Computed values

With HSE06, we obtain for TlIn7Ga16N24 (space group Pm, monoclinic) a volume of 12.6 Å³ per atom.
With r²SCAN, we obtain for the RhTa7Nb7TcO40(110) surface (space group Cm, monoclinic) (remark: may be polar) a surface energy of 0.78 J/m².
Calculations on K2NiO2 (space group I4/mmm, tetragonal) with r²SCAN yield a volume of 19.6 Å³ per atom. Measurements on it find a volume of 20.06 Å³/atom (diffraction).
With r²SCAN, we obtain for the TaPt2(210) surface (space group Pnma, orthorhombic) a work function of 4.99 eV.